TaN (space group P-62m) was studied in GGA-PBEsol, where its atomic volume equals 11.2 Å³ per atom. When TaN (P-62m) is measured, the volume is 11.34 Å³/atom (diffraction).

Within GGA-PBEsol, TiTa3Nb2 (space group Cmmm) is found to have an atomic volume of 17.4 Å³ per atom.

Within HSE, Ba15GeO48Ti12Zr4 (space group No. 160) (without spin polarization) is found to have an atomic volume of 13.4 Å³ per atom.

Within r2SCAN+rVV10, AuCu3-type Sn3Th (space group No. 221) is found to have an atomic volume of 26.3 Å³ per atom. Experiment gives it a volume of 26.31 Å³/atom (diffraction).

Cs2TiW3O12 (space group R-3m) was studied in r²SCAN, where its atomic volume equals 15.1 Å³ per atom.

Within LDA, AgInS4Zn2 (space group No. 121) is found to have an atomic volume of 20.7 Å³ per atom.

Within HSE06+D3, N3NaSi2 (space group No. 36) is found to have an atomic volume of 10.3 Å³ per atom. When N3NaSi2 (Cmc21) is measured, the volume is 10.59 Å³/atom (293 K, diffraction).

B11Ba4FO20 (space group No. 36) was studied in r²SCAN, where its atomic volume equals 12.1 Å³ per atom. As measured, it has a volume of 12.04 Å³/atom (296 K, diffraction).

Ca3Si4Sr (space group No. 25) was studied in r²SCAN, where its atomic volume equals 24.7 Å³ per atom.

Ag2In2GeSe6 (space group Cc) was studied in r²SCAN, where its atomic volume equals 26.9 Å³ per atom. When it is measured, the volume is 25.76 Å³/atom (diffraction).

Within r²SCAN, BiO4Sr2 (space group No. 55) is found to have an atomic volume of 16.2 Å³ per atom.

Ac2O5Sr2 (space group No. 64) was studied in HSE, where its atomic volume equals 17.0 Å³ per atom.

Si4Se3 (space group Pmmn) was studied in r²SCAN, where its atomic volume equals 24.9 Å³ per atom.

GaNiSn (space group No. 64) was studied in r²SCAN, where its atomic volume equals 16.8 Å³ per atom.

W4Ni2C (space group Fd-3m) was studied in r²SCAN, where its atomic volume equals 12.7 Å³ per atom.

Within r²SCAN, CsSbF6 (space group R-3) is found to have an atomic volume of 18.1 Å³ per atom. As measured, it has a volume of 18.62 Å³/atom (diffraction).